Calculated properties

CuMn$_{2}$As$_{2}$O$_{8}$ (space group P$\bar{1}$), fixed CuZn$_{2}$As$_{2}$O$_{8}$ cell | TPSSh | largest on-site spin moment 4.547 μB
wolframite-type nickel molybdate (space group P2/c), uniaxial ε_[100] = +2.4%, ε$_{⊥}$ = 0 | HSE06 (remark: not the ground state) | largest on-site spin moment 1.758 μB | strain energy per atom 4.452 meV atom⁻¹ | stress along the uniaxial loading direction (positive for tension) 5.549 GPa; vs observed: unstrained NiMoO4 (C2/m): ordered moment 1.62 μB (for Ni, 1.5 K, neutron powder diffraction)